First-principles data

[PBE0@PBE] alpha-Si3N4 (P31c), C substituting for N (site 1 of 4), 1 in 16: computed largest energy gap near the Fermi level = 3.445 eV, computed highest occupied to lowest unoccupied eigenvalue gap = 3.065 eV, total spin moment ms of the cell = 1 μ_B, highest spin moment of any atom = 0.229 μ_B [experiment: undoped Si3N4 (P31c): optical gap = 5.6 eV (powder, diffuse reflectance edge)]
[DFT-PBE] MgZnO2 (P-4m2, No. 115), neutral V_Zn, pure-element reservoirs, 32-atom supercell (remark: doubtful: it includes the strain energy of another functional's geometry): formation enthalpy = 6.0 eV
[r2SCAN+rVV10] BiSbSeTe2 (P21/m, No. 11), 2D form, number of layers: 1: harmonic mean of the directional hole effective masses = 0.671 m₀
[PBE+D3] CaCdCl4 (C2/m), sheet, 2 layers: energy of cleavage = 0.3 J/m2